First-principles data

CoPTe (space group #31), neutral Co-on-P antisite defect (Co_{P}), periodic cell with 24 atoms by r²SCAN+rVV10 (remark: doubtful: the average over energy may be far from the value at the Fermi level itself, and can even change the other way) => DOS within ~0.4 eV of EF 0.252 states/eV per atom
Sc2ZrIr9 (space group P4/mmm), neutral Ir vacancy (site 3 of 4), 24-atom cell by r²SCAN => mean outward relaxation of the nearest neighbours around the defect -0.015 Å, maximum displacement of a host atom from its unrelaxed position 0.040 Å
Ta4NbFe (space group #12) by HSE12s (remark: doubtful) => mixing energy relative to Ta5Fe and Nb5Fe in the C2/m structure -16.59 meV per atom
Y4Sc3InN8 (space group #44), Hf dopant on an Y site (Hf_{Y}) (site 4 of 4), substitution level 1/8 by GGA-PBEsol => computed highest occupied to lowest unoccupied eigenvalue gap 0.000 eV
(110)-oriented MgSc2In surface (space group #47), 5.2 Å thick film by GGA-PBEsol => surface formation energy 1.19 J/m^2
(100)-oriented BaIrPdIn2 surface (space group #129), 9.3 Å thick film by r²SCAN => DOS within ~0.2 eV of EF 0.541 states/eV per atom
V2HfMoO8 (space group #35) by r²SCAN (remark: doubtful: the run may have ended in a false, metastable or unconverged electronic or spin state) => DOS within ~0.4 eV of EF 0.370 states/eV per atom, spin polarization near the Fermi level 51.10 %, largest atomic spin magnetic moment 1.405 μ_B
(100)-oriented SrZn2P2 surface (space group #139), 11.7 Å thick film by HSE => computed bandgap energy 0.69 eV [experimental value: SrZn2P2 (P-3m1): optical gap 1.7 eV (an indirect gap, at an unstated temperature, from a diffuse-reflectance Tauc plot, on a powder)]
CuMnBr6 (space group C2/m), Ag substituting for Cu, 1 in 4 by r²SCAN+rVV10 (remark: doubtful) => substitutional energy 0.41 eV
(001)-oriented TiGe surface (space group #63), 9.2 Å thick film by r²SCAN => surface formation energy 1.48 J/m^2
Ge5Si2C (space group #35) by PET-MAD-S 1.6 (machine-learned potential) => V/N 18.8 Å³/atom
α-quartz SiO2, Ir dopant on a Si site (Ir_{Si}), substitution level 1/9 by PBEsol+SOC => M_tot per cell 1.044 μ_B, largest atomic spin magnetic moment 0.630 μ_B, largest orbital moment magnitude on any atom 0.443 μ_B
(110)-oriented Nb4Mo3Cr surface (space group #123), 9.0 Å thick film by r²SCAN (remark: doubtful: it includes the strain energy of another functional's geometry) => surface formation energy 2.63 J/m^2
Hf2NbSe3Te3 (space group #1) by HSE06+D3(BJ) => DOS within ~0.4 eV of EF 0.343 states/eV per atom
HfGaAl (space group #129) by r²SCAN+SOC => DOS within ~0.2 eV of EF 0.350 states/eV per atom
chalcopyrite AgGaTe2, Co dopant on an Ag site (Co_{Ag}), substitution level 1/10 by optB88-vdW (remark: doubtful: the moment doesn't fit the electron count, so bands are partly filled on this k-mesh) => M_tot per cell 2.25 μ_B, largest atomic spin magnetic moment 1.929 μ_B
NbRh2Al3 (space group P4/mmm) by GGA-PBEsol => DOS within ~0.4 eV of EF 0.380 states/eV per atom
(110)-oriented Cd2SeTe surface (space group #122), 6.7 Å thick film by TASK => computed bandgap energy 2.59 eV
TaNi2P2, film, in (11-20) orientation,, roughly 15 angstroms thick, using the ordered phase's crystallographic axes, outermost nickel atoms replaced by cobalt by HSE (remark: doubtful) => work function φ 4.54 eV
Fe4Co3PtNi2 (space group #38) by HISS => computed bandgap energy 0.00 eV
(100)-oriented CdHg2Zn2Se5 surface (space group #44), 6.2 Å thick film by HSE => surface formation energy 0.29 J/m^2
Pb3O4 (space group Pbam), Mn substituting for Pb (site 2 of 2), 1 in 12 by SCAN (remark: doubtful: the moment doesn't fit the electron count, so bands are partly filled on this k-mesh) => computed maximum gap around the Fermi energy 0.932 eV, computed highest occupied to lowest unoccupied eigenvalue gap 0.000 eV [experimental value: undoped Pb3O4 (P42/mbc): band gap 2.1 eV (diffuse reflectance spectroscopy)]
Sr2Ti2Bi2OF2 (space group #139) by GGA-PBEsol => V/N 19.8 Å³/atom
(100)-oriented RbIn4I5 surface (space group #87), 10.9 Å thick film by GGA-PBEsol => surface formation energy 0.10 J/m^2